* rubidium iodide (Pm-3m), in the CsI lattice: MS2 (remark: doubtful: the smearing may have much effect on the result) G_VRH 2.68 GPa, VRH-averaged elastic modulus E 7.08 GPa, C11 14.66 GPa, C12 2.66 GPa, ν (Hill average) 0.323; vs experiment: unstrained RbI (Fm-3m): Young's modulus 13 GPa (polycrystal, 298 K); unstrained RbI (rock salt, Fm-3m): shear modulus 5.02 GPa (300 K, Hill average of measured single-crystal constants, ultrasonic pulse), Poisson's ratio 0.298 (300 K, Hill average of measured single-crystal constants, ultrasonic pulse)
* SrPbTi2O6 (Fm-3m), in the BaSrTi2O6 lattice: MACE-MPA-0 (machine-learned potential) G_VRH 89.59 GPa, VRH-averaged elastic modulus E 226.1 GPa, C11 263.7 GPa, C12 105.4 GPa, C44 97.30 GPa, ν (Hill average) 0.262
* cotunnite-type SrH2 (Pnma): MACE-MPA-0 (machine-learned potential) G_VRH 21.78 GPa, VRH-averaged elastic modulus E 53.96 GPa, ν (Hill average) 0.239, speed of sound (longitudinal, polycrystalline) 4.405 km s⁻¹, shear sound speed (polycrystalline) 2.582 km s⁻¹, Θ_D (elastic) 344.1 K
* PdMg (R-3m): PET-MAD-S 1.6 (machine-learned potential) G_VRH 23.59 GPa, VRH-averaged elastic modulus E 64.84 GPa, energy relative to the CsCl-type phase 205.9 meV/atom, ν (Hill average) 0.374, speed of sound (longitudinal, polycrystalline) 4.203 km s⁻¹, shear sound speed (polycrystalline) 1.883 km s⁻¹
* Ru2Co3Ni5 (P-6m2): SevenNet-0 (machine-learned potential) G_VRH 53.33 GPa, VRH-averaged elastic modulus E 148.2 GPa, C11 307.6 GPa, C12 217.3 GPa, C13 157.4 GPa, C33 337.5 GPa
* Ga7PSb6 (R3m): PET-OMat-S (machine-learned potential) G_VRH 29.08 GPa, VRH-averaged elastic modulus E 72.18 GPa, C11 89.60 GPa, C12 27.52 GPa, C13 21.41 GPa, C33 98.59 GPa
* RuSTe (Cm): SevenNet-l3i5 (machine-learned potential) G_VRH 23.73 GPa, VRH-averaged elastic modulus E 64.96 GPa
* Li2TaSbO6 (R3): PET-OMat-S+D3(BJ) (machine-learned potential) G_VRH 108.9 GPa, VRH-averaged elastic modulus E 261.8 GPa, C11 267.9 GPa, C12 50.46 GPa, C13 99.74 GPa, C33 292.6 GPa
* diamond-cubic germanium: PBE G_VRH 43.70 GPa, VRH-averaged elastic modulus E 105.2 GPa, C11 103.5 GPa, C12 36.81 GPa, C44 52.38 GPa, ν (Hill average) 0.203; vs experiment: shear modulus 52 GPa (diamond cubic, 300 K, square root of c44(c11-c12)/2 from single-crystal constants), Young's modulus 128 GPa, C11 128.9 GPa (single crystal, 300 K), C12 48.26 GPa (diamond, single crystal, 298 K, adiabatic), C44 67 GPa (single crystal, 293 K, ultrasonic), Poisson's ratio 0.27 (diamond, 300 K)
* β-magnesium silicide: WC G_VRH 46.23 GPa, VRH-averaged elastic modulus E 108.8 GPa, C11 118.8 GPa, C12 24.60 GPa, C44 45.65 GPa, ν (Hill average) 0.176; vs experiment: shear modulus 47.6 GPa (single crystal, isotropic average of measured single-crystal elastic constants), Young's modulus 117.7 GPa, C11 121 GPa (single crystal, 298 K, adiabatic), C12 22 GPa, C44 46.4 GPa (sound velocities), Poisson's ratio 0.18
* wurtzite boron phosphide: PBEsol G_VRH 164.1 GPa, VRH-averaged elastic modulus E 372.2 GPa, C11 413.1 GPa, C12 62.97 GPa, C13 27.69 GPa; vs experiment: BP (F-43m): shear modulus 136 GPa, Young's modulus 324 GPa
* Sc3InN4 (Pm-3m): MACE-MPA-0 (machine-learned potential) G_VRH 141.6 GPa, VRH-averaged elastic modulus E 340.3 GPa, C11 361.5 GPa, C12 104.4 GPa, C44 151.0 GPa, ν (Hill average) 0.202
* InTe (P63/mmc), on the lattice of InSe: PET-OMat-S+D3(BJ) (machine-learned potential) G_VRH 12.46 GPa, VRH-averaged elastic modulus E 34.84 GPa, C11 74.69 GPa, C12 44.07 GPa, C13 40.65 GPa, C33 123.5 GPa
* Pd (Fm-3m): EAM (force field) G_VRH 49.36 GPa, VRH-averaged elastic modulus E 136.6 GPa, C11 232.7 GPa, C12 175.7 GPa, C44 71.28 GPa, ν (Hill average) 0.383; vs experiment: shear modulus 44.1 GPa (polycrystal, 293 K), Young's modulus 115 GPa (fcc, 293 K, static), C11 234.1 GPa (fcc, 0 K), C12 176 GPa (cubic, single crystal), C44 71.2 GPa (0 K, adiabatic), Poisson's ratio 0.39 (296 K, annealed)
* thorium monocarbide (Fm-3m), in the ThN lattice: MACE-MPA-0 (machine-learned potential) G_VRH 63.63 GPa, VRH-averaged elastic modulus E 172.0 GPa, C11 316.2 GPa, C12 131.4 GPa, C44 49.37 GPa, ν (Hill average) 0.351
* TiO2 (Fd-3m): r2SCAN G_VRH 18.40 GPa, VRH-averaged elastic modulus E 51.96 GPa; vs experiment: TiO2 (rutile, P42/mnm): shear modulus 111 GPa, Young's modulus 283 GPa (ceramic)
* B4N3P (P-6m2): PBE+D3(BJ) G_VRH 59.51 GPa, VRH-averaged elastic modulus E 150.1 GPa, C11 614.2 GPa, C12 208.8 GPa, C13 -3.21 GPa
* MoSiC2 (P3m1): PET-MAD-S 1.6 (machine-learned potential) G_VRH 91.02 GPa, VRH-averaged elastic modulus E 239.0 GPa, C11 349.6 GPa, C12 128.3 GPa, C13 136.8 GPa, C33 421.4 GPa
* InAlN2 (P4/mmm): r2SCAN G_VRH 143.9 GPa, VRH-averaged elastic modulus E 354.7 GPa, C11 446.4 GPa, C12 59.33 GPa, C13 157.6 GPa
* ZrSi3O8 (Cmmm): MACE-MPA-0 (machine-learned potential) G_VRH 155.7 GPa, VRH-averaged elastic modulus E 385.4 GPa, ν (Hill average) 0.238, speed of sound (longitudinal, polycrystalline) 9.973 km s⁻¹, shear sound speed (polycrystalline) 5.850 km s⁻¹, Θ_D (elastic) 920.4 K
* Ba2CoNbO6 (P4/mmm): MACE-MPA-0 (machine-learned potential) G_VRH 58.93 GPa, VRH-averaged elastic modulus E 150.9 GPa, C11 237.5 GPa, C12 94.83 GPa, C13 86.07 GPa, C33 109.5 GPa
* wurtzite indium(III) nitride (P63mc): PBEsol (remark: doubtful) G_VRH 52.80 GPa, VRH-averaged elastic modulus E 140.1 GPa, C11 212.6 GPa, C12 108.0 GPa, C13 88.37 GPa, C33 221.5 GPa; vs experiment: C12 104 GPa (wurtzite, 300 K); InN (P63mc): C11 225 GPa (film, grazing-incidence inelastic x-ray scattering), C13 108 GPa (film, grazing-incidence inelastic x-ray scattering), C33 265 GPa (film, grazing-incidence inelastic x-ray scattering)
* Cs2IBr (Fm-3m): WC G_VRH 7.43 GPa, VRH-averaged elastic modulus E 19.14 GPa, C11 29.29 GPa, C12 7.88 GPa, C44 5.80 GPa
* NbSiC2 (P3m1): PET-OMAD-S (machine-learned potential) G_VRH 66.18 GPa, VRH-averaged elastic modulus E 178.5 GPa, C11 327.9 GPa, C12 109.3 GPa, C13 128.7 GPa, C33 390.9 GPa
* zinc-blende FeN (F-43m): PET-OMat-S (machine-learned potential) G_VRH 56.63 GPa, VRH-averaged elastic modulus E 158.1 GPa, C11 299.7 GPa, C12 231.3 GPa, C44 79.37 GPa, ν (Hill average) 0.396
* zinc-blende SiGe (F-43m): GFN1-xTB (tight binding) G_VRH 39.40 GPa, VRH-averaged elastic modulus E 100.9 GPa, relative total energy (Pmma phase taken as zero) 18.29 meV/atom, ν (Hill average) 0.280, hardness (Vickers, empirical estimate) 5.949 GPa
* niobium mononitride (I41md): r2SCAN G_VRH 245.1 GPa, VRH-averaged elastic modulus E 589.9 GPa, C11 727.0 GPa, C12 150.6 GPa, C13 146.8 GPa; vs experiment: NbN (hexagonal): Young's modulus 480 GPa; NbN (phase not stated): shear modulus 156 GPa (isotropic average)
* Ba2FeTaO6 (P4/mmm): PET-OMat-S (machine-learned potential) (remark: not the ground state) G_VRH 91.61 GPa, VRH-averaged elastic modulus E 226.3 GPa, C11 291.1 GPa, C12 91.13 GPa, C13 86.90 GPa, C33 194.1 GPa
* Ca3VO4 (Pm-3m): PBEsol G_VRH 88.51 GPa, VRH-averaged elastic modulus E 216.6 GPa, highest spin magnetic moment among all atomic sites 2.174 μB, ν (Hill average) 0.224, speed of sound (longitudinal, polycrystalline) 7.942 km s⁻¹, shear sound speed (polycrystalline) 4.739 km s⁻¹
* In2AlPSb2 (I-4m2): PBEsol G_VRH 26.39 GPa, VRH-averaged elastic modulus E 67.87 GPa, C11 94.01 GPa, C12 23.83 GPa, C13 40.74 GPa
* HfSSe (P3m1): PET-MAD-S 1.6+D3(BJ) (machine-learned potential) G_VRH 24.17 GPa, VRH-averaged elastic modulus E 59.71 GPa, C11 129.6 GPa, C12 26.53 GPa, C13 9.54 GPa, C33 41.93 GPa
* TaNbTe8 (P422): PBE G_VRH 19.57 GPa, VRH-averaged elastic modulus E 48.90 GPa, C11 69.02 GPa, C12 16.57 GPa, C13 8.87 GPa, C33 86.58 GPa